Computed values

| Crystal | Symmetry | Case | experiment | Method | Remark | Result |
|---|---|---|---|---|---|---|
| indium oxide | R3m | - | In2O3 (Ia-3): optical gap 3.7 eV (roughly, the onset of strong absorption, above a weak onset, at an unstated temperature) | HSE06@PBE | - | calculated smallest direct gap 2.216 eV |
| GeSi3 | P-4m2 | - | - | vdW-DF-cx | - | elastic constant C33 138.6 GPa; elastic constant C44 69.06 GPa; Poisson's ratio (Hill average) 0.219; Vickers hardness (empirical estimate) 8.576 GPa; longitudinal speed of sound in a polycrystal 7.189 km/s; transverse speed of sound in a polycrystal 4.310 km/s |
| ordered Hg0.5Zn0.5S | P63mc | uniaxial strain ∥ [1-100]: +0.75% | - | r²SCAN | - | lattice constant a 3.993 Å; lattice constant c 26.45 Å; density 6.034 g/cm³; mean distance to the nearest neighbour 2.389 Å; shortest distance from S to its first shell of neighbours 2.313 Å; longest distance from S to its first shell of neighbours 2.542 Å |
| iron phosphorus trisulfide | C2/m | +1.2% isotropic strain within the (001) plane | - | r²SCAN | not the ground state | magnetic moment 0.0 μB/atom |
| LiSr2CBr | P4/mmm | - | - | PET-OMAD-S (machine-learned potential) | - | bulk modulus 31 GPa |
| scandium aluminum indium nitride Sc3Al2InN6 | P-1 | P-1 atomic arrangement with 43% mixed pairs | - | LAK | - | hole mass (harmonic mean over directions) 0.529 m_e |
| silica | C2/c | -1.6% isotropic strain within the (010) plane | SiO2 (amorphous): electron mass 0.5 m_e (film, tunnelling effective mass, thermally grown thin oxide, Fowler-Nordheim tunnelling) | PBE | - | electron effective mass 0.53 m_e |
| CoVS2Br2 | - | nanosheet | - | PBE | - | largest spin moment on one atom 1.607 μB |
| sodium antimonide | Pmm2 | - | - | PBE | - | density of states within about 0.2 eV of the Fermi level 0.267 states/eV per atom; mean Fermi velocity 6.471 10⁵ m/s |
| AgInSTe | Cc | P1 order with 67% unlike pairs | - | MACE-MPA-0+D3(BJ) (machine-learned potential) | - | volume 29 Å³/atom |
| ordered In1.5Al0.5O3 | R3 | +0.5% isotropic strain within the (11-20) plane | - | r²SCAN | - | lattice constant c 14.15 Å; density 6.674 g/cm³; mean distance to the nearest neighbour 1.996 Å; shortest distance from In to its first shell of neighbours 2.107 Å; longest distance from In to its first shell of neighbours 2.290 Å; strain normal to the (11-20) plane -0.399 % |
| ordered MoS0.5SeTe0.5 | P3m1 | +1.5% (0001) biaxial strain, out-of-plane dimension fixed | - | PBE+D3(BJ) | - | hole mass (harmonic mean over directions) 0.904 m_e; energy relative to the unstrained cell 5.703 meV/atom; mean in-plane stress, positive in tension 3.120 GPa |
| NaLiIr2O4 | P2/m | +1.2% biaxial strain in the (010) plane | - | PBE | - | volume 11 Å³/atom |
| silver arsenide | Pmm2 | +2% isotropic strain within the (001) plane | - | optB86b-vdW | - | volume 18 Å³/atom |
| magnesium cadmium sulfide MgCd5S6 | Cm | - | - | PBE | - | electron effective mass 0.15 m_e |
| zirconium germanate | P-421m | - | - | PBEsol | - | formation energy -2.6 eV/atom |